Computed values

β′-ZnCu, (110) slab, thickness t = 4.2 Å by DFT (PBE) -> surface energy 1.05 J/m^2
ordered W₀.₂₅Mo₀.₇₅N (P3̄m1, No. 164), niobium atom occupying a molybdenum lattice site (NbMo) (site 2 of 2), 1/12 substitution by DFT (PBEsol) -> ΔE_sub -1.39 eV
InTe (C2/m) by DFT (PBEsol) -> volume per atom 30.2 Å3/atom [experiment: InTe (Fm-3m): volume 29.22 Å³/atom (diffraction)]
Ge₅Si (R3, No. 146), indium atom occupying a silicon lattice site (InSi) (site 2 of 2), 1/4 substitution by DFT (PBE) -> length of lattice vector a 7.005 Å, lattice constant c 20.16 Å, average bond length at the dopant site (4 nearest neighbors) 2.611 Å, relative change in mean atomic volume 2.285 %